PBEsol gives rock-salt InAs in Fm-3m a bulk modulus K of 72 GPa. Experiment gives InAs (Fm-3m) a bulk modulus of 40.6 GPa (rock-salt, high-pressure phase, extrapolated to zero pressure, EDXD). GFN1-xTB (tight binding) predicts that NbWMo2S8 in Pmm2 has a bulk modulus K of 54 GPa. PBE predicts that cubic copper tantalum selenide in P-43m has a bulk modulus K of 33 GPa. PBEsol gives cubic LiRu2W in Fm-3m a bulk modulus K of 244 GPa. MACE-MPA-0 (machine-learned potential) predicts that orthorhombic Hf2O8SiSn in Imm2 has a bulk modulus K of 195 GPa. MACE-MPA-0+D3(BJ) (machine-learned potential) predicts that tetragonal ordered Sn0.5Si0.5O2 in I-4 has a bulk modulus K of 25 GPa. PET-OMat-S (machine-learned potential) predicts that rhombohedral IrRuSi4 in R-3m (remark: doubtful: it relaxed to a cell whose proportions differ from the given one's by over 8%) has a bulk modulus K of 174 GPa. PET-MAD-S 1.6 (machine-learned potential) gives cubic Al4NP3 in P-43m a bulk modulus K of 104 GPa. PBEsol gives cubic lanthanum hexaboride in Pm-3m a bulk modulus K of 181 GPa. Experimentally, it has a bulk modulus of 173 GPa (CaB6 type). PET-OMAD-S (machine-learned potential) predicts that In6Se7 in P21/m has a bulk modulus K of 37 GPa. EAM (force field) gives W3Ta5 in P2/m a bulk modulus K of 229 GPa. optB88-vdW predicts that Sn4SiSe10 in P-3m1 has a bulk modulus K of 32 GPa. MACE-MPA-0 (machine-learned potential) predicts that rhombohedral Ga3O6Sc in R3 has a bulk modulus K of 181 GPa. PET-OMat-S (machine-learned potential) gives rhombohedral Hg2Li4NiSn in R3m a bulk modulus K of 48 GPa. PBE gives cubic perovskite calcium titanium trioxide a bulk modulus K of 175 GPa. As measured, CaTiO3 (orthorhombic perovskite, Pnma) has a bulk modulus of 181 GPa (300 K, high-pressure XRD equation of state). PBEsol gives cubic perovskite KPbBr3 in Pm-3m a bulk modulus K of 22 GPa. PET-MAD-S 1.6 (machine-learned potential) predicts that cubic PbTiO3 in Pm-3m has a bulk modulus K of 176 GPa. When PbTiO3 (P4mm) is measured, the bulk modulus is 81.56 GPa. PBEsol predicts that trigonal elemental selenium in P3_121 has a bulk modulus K of 29 GPa. As measured, Se (P3121) has a bulk modulus of 9.1 GPa (hexagonal, 298 K). PET-OMAD-S (machine-learned potential) gives AgZn2InSe4 in I-42m a bulk modulus K of 58 GPa. PBE+D3(BJ)-ATM+SOC predicts that columbium has a bulk modulus K of 183 GPa. Measurements on it find a bulk modulus of 170.3 GPa (bcc). PBE+D3(BJ) gives cubic nickel ditelluride in Pa-3 a bulk modulus K of 89 GPa. When NiTe2 (P-3m1) is measured, the bulk modulus is 53.3 GPa (synchrotron powder XRD at room temperature). PBE gives m-hafnium(IV) oxide a bulk modulus K of 204 GPa. In experiments on HfO2 (P21/c), the bulk modulus is 195 GPa (X-ray diffraction under pressure). SevenNet-0 (machine-learned potential) gives monoclinic Na3Nb2O9Ta in Cm (remark: doubtful) a bulk modulus K of 132 GPa. rigid-ion Morse (force field) predicts that cubic strontium zirconium trioxide in Pm-3m (at 4.5 GPa) has a bulk modulus K of 205 GPa. Measurements on SrZrO3 (Pnma) at ambient pressure find a bulk modulus of 157 GPa (powder, quoted from McKnight et al. and Knight and Bull). PBE predicts that Ni in Fm-3m has a bulk modulus K of 195 GPa. When it is measured, the bulk modulus is 186 GPa. SevenNet-0 (machine-learned potential) gives cubic AlCoMnNb in F-43m a bulk modulus K of 188 GPa. LDA predicts that CsRb3H2Br2 in I4/mmm has a bulk modulus K of 17 GPa. PET-OMAD-S (machine-learned potential) gives cubic AgLi2Sn in Fm-3m a bulk modulus K of 46 GPa. SevenNet-l3i5 (machine-learned potential) gives trigonal Al3CuPt in P-3m1 a bulk modulus K of 125 GPa. WC gives trigonal Mg3O2S in P-3m1 a bulk modulus K of 116 GPa. optB88-vdW gives L21 AlRu2Ta a bulk modulus K of 243 GPa. revPBE+D3(BJ) predicts that trigonal Al3AsP2 in P3m1 has a bulk modulus K of 86 GPa.